Calculated properties

GeMoSe5 [Immm] by r²SCAN+rVV10 => largest atomic moment 0.71 μB, magnetisation 0.00 T, lead of parallel spins over the best other order -10 meV per magnetic atom
barium niobium cobalt arsenide BaNb2Co2As4 [Amm2], no spin by DFT (r2SCAN) => volume 20.0 Å³/atom
yttrium bismuth cobalt sulfide YBiCoS5 [P-1] by r²SCAN+rVV10 => formation energy -0.90 eV/atom
lanthanum aluminum technetium oxide LaAlTcO5 [C2/c] by DFT (r2SCAN) => density 5.58 g/cm³, energy above competing phases 27 meV/atom, cohesive energy 6.36 eV/atom
scandium gallium nitride ScGa4N5 [Pmn21] by DFT (r2SCAN) => formation energy -0.93 eV/atom
Sb2Si3S6 [P-1] by r²SCAN+rVV10 => theoretical least direct gap 1.68 eV
intermetallic VPd5Cu2 [P4/mmm] by DFT (r2SCAN) => density 10.63 g/cm³, energy above competing phases -7 meV/atom, cohesive energy 4.33 eV/atom, states at Fermi level 0.52 per eV per atom
Na2FeN2 [Ibam] by DFT (PBEsol) => density 3.46 g/cm³, energy above competing phases 66 meV/atom, states at Fermi level 0.44 per eV per atom
scandium iridium tin boride Sc2Ir5SnB2 [P4/mbm] by DFT (r2SCAN) => formation energy -0.81 eV/atom
Sc9C2S8 [P-1] by DFT (r2SCAN) => density 3.44 g/cm³, energy above competing phases -2 meV/atom, cohesive energy 5.88 eV/atom, states at Fermi level 0.28 per eV per atom
CPN3 [R-3c] by r²SCAN+rVV10 => formation energy 0.08 eV/atom
cesium strontium yttrium arsenide CsSr4YAs4 [P1], no spin by DFT (r2SCAN) => formation energy -1.14 eV/atom
AcThPO2 [P3m1] by DFT (r2SCAN) => volume 20.8 Å³/atom
Ba3ScInN4 [Pmm2] by DFT (r2SCAN) => largest atomic moment 0.30 μB, magnetisation 0.01 T, size of the spin polarisation at Fermi level 28 %
nickel iron oxide NiFe2O4 [Imma] by the RPA on the spins' coupling (on r²SCAN+U's orbitals) => lead of parallel spins by the RPA -188 meV per magnetic atom
intermetallic YSn2 [Cmcm] by DFT (r2SCAN) => density 6.85 g/cm³, energy above competing phases -20 meV/atom, cohesive energy 4.19 eV/atom, states at Fermi level 0.39 per eV per atom
strontium scandium oxide Sr2ScO3 [Immm] by r²SCANh => magnetic moment 0.00 μB/atom
lutetium copper oxide LuCu3O4 [Pm-3n] by r²SCAN+U (remark: the magnetic order is undecided) => largest atomic moment 0.43 μB, magnetisation 0.27 T, size of the spin polarisation at Fermi level 100 %, lead of parallel spins over the best other order 0.5 meV per magnetic atom
barium bismuth oxide Ba5Bi2O2 [P4/mmm] by r²SCAN+rVV10 => bulk modulus 40 GPa
takedaite (Ca3(BO3)2) by PBE0 => volume 11.6 Å³/atom [experiment: volume = 11.60 Å³/atom (diffraction)]
V2SiO4 [Imma] by DFT (r2SCAN) => formation energy -2.60 eV/atom
magnesium scandium oxide Mg2Sc2O5 [P-3] by DFT (r2SCAN) => theoretical band gap 4.49 eV
lithium oxide Li7O2 [P-3m1] by DFT (r2SCAN) => magnetic moment 0.00 μB/atom
BiCrBPTe6 [P1] by r²SCAN+rVV10 => theoretical band gap 0.76 eV
aluminum silicide Al3Si [Pmma] by DFT (r2SCAN) => formation energy 0.04 eV/atom
palladium titanium oxide Pd2TiO6 [Cmmm] by r²SCANh => formation energy -1.35 eV/atom
intermetallic Ta4Mn5CoAl2 [Amm2], (211) surface plane by DFT (r2SCAN) => surface energy 2.71 J/m2
intermetallic VAu4 [I4/m], (301) surface plane by DFT (r2SCAN) => surface energy 1.20 J/m2
BiAsS3 [Pmc21] by r²SCAN+rVV10 => formation energy -0.26 eV/atom
neodymium palladium hydride NdPd3H4 [P-421m] by r²SCAN+rVV10 => volume 10.8 Å³/atom
CrNb2O3 [P4/mmm], double counting: following, bands: r2scan, kelvin: 600 by r²SCAN+DMFT at 600 K => magnetic ions' share of the states at the poorer edge of the gap by DMFT, taken as 0 if there is no gap or a wide band sets it 0.00 %
Na3AlRu2Si2O12 [I41/acd] by hybrid DFT (HSE06) => theoretical least direct gap 2.32 eV